DFT results

Within r2SCAN+rVV10, SrPbPBr (space group R3m) is found to have a V/N of 31 Å3/atom.
TiNaSe4 (space group P2_1/c) (under biaxial strain of +1% in the (010) plane) was studied in r2SCAN+D3(BJ), where its V/N equals 24 Å3/atom. In the lab, unstrained TiNaSe4 (P21/c) shows a volume of 23.86 Å³/atom (diffraction).
WCo4Rh4 (space group Cm) (+1% biaxial strain in the (100) plane) was studied in DFT (PBEsol), where its V/N equals 13 Å3/atom.
Within DFT (r2SCAN), PtW3 (space group Pm-3n) is found to have a V/N of 16 Å3/atom.
Within DFT (PBEsol), GaAlZnFeSc4 (space group R3m) is found to have a V/N of 17 Å3/atom.
SbAs3S4Te2 (space group Cm) was studied in DFT (PBEsol), where its V/N equals 28 Å3/atom.
ScNdSb (space group I4/mmm) was studied in SevenNet-l3i5 (machine-learned potential), where its V/N equals 28 Å3/atom.
CaHfPb2O6 (space group F-43m) was studied in MACE-MPA-0 (machine-learned potential), where its V/N equals 15 Å3/atom.
Within PET-OMat-S (machine-learned potential), Ca4As2HBr (space group R-3m) (R-3m ordered phase, 20% dissimilar pairs) is found to have a V/N of 27 Å3/atom.
Within HSEsol, AlSc3 (space group Pm-3m) is found to have a V/N of 21 Å3/atom.
Ga5NAs2Sb2 (space group R3m) was studied in MACE-MPA-0 (machine-learned potential), where its V/N equals 24 Å3/atom.
Within PET-OMAD-S (machine-learned potential), CuLaCaAsP (space group Cm) is found to have a V/N of 24 Å3/atom.
MgGeTl2In2O8 (space group Cm) was studied in DFT (PBEsol), where its V/N equals 14 Å3/atom.
Within DFT (PBEsol), VTaIn6O8 (space group Pmm2) (under biaxial strain of +0.8% in the (001) plane) is found to have a V/N of 19 Å3/atom.
Within optPBE-vdW, C12H4I4O2S4 (space group P-1) (under biaxial strain of -1% in the (100) plane) is found to have a V/N of 17 Å3/atom. In experiments on unstrained C12H4I4O2S4 (P-1), the volume is 17.76 Å³/atom (300 K, diffraction).
Within hybrid DFT (HSE06), GaHg2CuS4 (space group I-42m) is found to have a V/N of 22 Å3/atom.
EuGe2-type barium disilicide (+1.6% uniaxial strain parallel to [11-20]) was studied in vdW-DF-C09, where its V/N equals 25 Å3/atom. In experiments on unstrained BaSi2 (P-3m1), the volume is 25.20 Å³/atom (diffraction).
Within PET-OMat-S (machine-learned potential), WTeO6 (space group P6/mmm) (under biaxial strain of +1.2% in the (11-20) plane) is found to have a V/N of 16 Å3/atom.
MoFePb2O6 (space group I4/m) was studied in MACE-MPA-0 (machine-learned potential), where its V/N equals 13 Å3/atom.
CdAuKSe2 (space group P2/c) was studied in mBEEF, where its V/N equals 30 Å3/atom.
Within N12, Ca3SiO (space group Pnma) (-0.5% biaxial strain in the (010) plane) (remark: doubtful) is found to have a V/N of 20 Å3/atom. When unstrained Ca3SiO (Pnma) is measured, the volume is 20.98 Å³/atom (diffraction).
Al4V5 (space group I4/mmm) was studied in DFT (r2SCAN), where its V/N equals 14 Å3/atom.
Within DFT (PBEsol), PbSe2 (space group Fm-3m) is found to have a V/N of 28 Å3/atom.
Within DFT (PBEsol), Pd5Co2Mn (space group Cmmm) is found to have a V/N of 14 Å3/atom.
NiBa4 (space group Fdd2) (under biaxial strain of -1% in the (001) plane) was studied in PET-OMat-S (machine-learned potential), where its V/N equals 51 Å3/atom.
barium zincate (space group P3_121) was studied in SevenNet-0 (machine-learned potential), where its V/N equals 18 Å3/atom. As measured, it has a volume of 16.84 Å³/atom (diffraction).
Within hybrid DFT (HSE06), Lu3AlO6 (space group Cmc21) is found to have a V/N of 12 Å3/atom.
Within DFT (r2SCAN), YGeNO2 (space group I2_12_12_1) is found to have a V/N of 11 Å3/atom.
Within DFT (PBEsol), ZnCeGe (space group P6_3/mmc) is found to have a V/N of 21 Å3/atom.
Ni2ZrSi2 (space group I4/mmm) was studied in DFT (PBEsol), where its V/N equals 13 Å3/atom. In experiments on Ni2ZrSi2 (I4/mmm), the volume is 13.61 Å³/atom (diffraction).
Cu2MgCaP2 (space group P-3m1) was studied in DFT (PBEsol), where its V/N equals 16 Å3/atom.
Ga3Co (space group P4_2/mnm) was studied in SOGGA, where its V/N equals 15 Å3/atom. As measured, Ga3Co (P42/mnm) has a volume of 15.64 Å³/atom (diffraction).